## Nowotny–Juza lithium zinc phosphide
revPBE results
cell parameter a: 5.800 Å
experimental value: a = 5.76 Å (filled zincblende)

## Ba₆Al₄(B₆O₁₃)(B₆O₁₄)(BO₃)₂ (space group #2)
rVV10 results
E_form: -2.9 eV atom⁻¹

## sillenite Bi₁₂GeO₂₀
BEEF-vdW results
theoretical direct band gap: 2.87 eV

## CoTa2O6 (space group P42/mnm)
BLYP results
total (electronic + ionic) dielectric constant: 40
experimental value: static permittivity 29 (microwave dielectric measurement)